When Zn2PAt (I-42d) is calculated with r²SCAN, the average volume per atom is 27 Å^3/atom.
We ran SG4 on Ca<sub>2</sub>Pt<sub>3</sub>Si (R-3m, rhombohedral) and found that its average volume per atom is 18 Å^3/atom.
When Ti<sub>6</sub>HfNb<sub>2</sub>In<sub>3</sub> (Cmmm, orthorhombic) is calculated with HSE12+SOC, the average volume per atom is 19 Å^3/atom.
When Ti<sub>3</sub>AlC (Pm-3m, cubic) ((001) biaxial strain, ε = +2.4%) is calculated with mBEEF, the average volume per atom is 15 Å^3/atom.
Experimentally, unstrained AlAs (F-43m) has a volume of 22.67 Å³/atom (diffraction). When zinc-blende aluminium arsenide (F-43m, cubic) ((001) biaxial strain, ε = -0.75%) is calculated with PET-OMat-S (machine-learned potential), the average volume per atom is 23 Å^3/atom.
When FePtNi<sub>2</sub>N (P4/mmm, tetragonal) is calculated with LDA (remark: not the ground state), the average volume per atom is 10 Å^3/atom.
When In<sub>7</sub>P<sub>2</sub>As<sub>3</sub>Sb<sub>2</sub> (R3m, rhombohedral) is calculated with PBEsol, the average volume per atom is 29 Å^3/atom.
When TiNbGaAl (Pmmm, orthorhombic) is calculated with r²SCAN, the average volume per atom is 16 Å^3/atom.
When Mg2YSi2 (P4/mmm) (-1.6% biaxial strain in the (001) plane) is calculated with PET-OMAD-S (machine-learned potential), the average volume per atom is 19 Å^3/atom.
When BaZn<sub>2</sub>Si (R-3m, rhombohedral) is calculated with r2SCAN+rVV10, the average volume per atom is 23 Å^3/atom.
When Sn2Ge3S2Te3 (Cm) (+0.5% uniaxial strain along [100]) is calculated with r²SCAN, the average volume per atom is 27 Å^3/atom.
When MgBe<sub>2</sub>SeS<sub>2</sub> (Cc, monoclinic) (uniaxial strain ∥ [001]: +2.4%) is calculated with SG4, the average volume per atom is 18 Å^3/atom.
We ran PET-OMAD-S (machine-learned potential) on ZrAuIn (P63mc) and found that its average volume per atom is 20 Å^3/atom.
When TiTaSi<sub>3</sub>C<sub>5</sub> (P3m1, trigonal) is calculated with SevenNet-0 (machine-learned potential), the average volume per atom is 12 Å^3/atom.
We ran HSE06 on BaIrNiCu (R3m) (+1.6% biaxial strain in the (0001) plane) and found that its average volume per atom is 21 Å^3/atom.
When Y<sub>2</sub>LuF<sub>3</sub>Br<sub>6</sub> (C2/m, monoclinic) is calculated with SevenNet-l3i5+D3(BJ) (machine-learned potential), the average volume per atom is 28 Å^3/atom.